Computed values

Crystal & Space group & System & Theory & Result & expt. \\
\hline
orthorhombic Co$_2$C (dicobalt carbide) & Pnnm, orthorhombic & under uniaxial strain of -0.8% in the [001] direction & r2SCAN & lattice constant a 4.335 Å; lattice constant b 4.336 Å; lattice constant c 2.837 Å; density 8.087 g/cm³; mean distance to the nearest neighbour 1.882 Å; shortest distance from C to its first shell of neighbours 1.882 Å & Co2C (Pnnm): a = 4.447, b = 4.371, c = 2.897 Å (X-ray powder diffraction, on the paper's own axes); unstrained Co2C (Pnnm): density 7.67 g/cm³ (X-ray density) \\
orthorhombic CaPbCu$_4$O$_6$ & Pmm2, orthorhombic & - & PBEsol & lattice constant a 4.009 Å; lattice constant b 10.47 Å; lattice constant c 3.712 Å; density 6.368 g/cm³; mean distance to the nearest neighbour 1.945 Å & - \\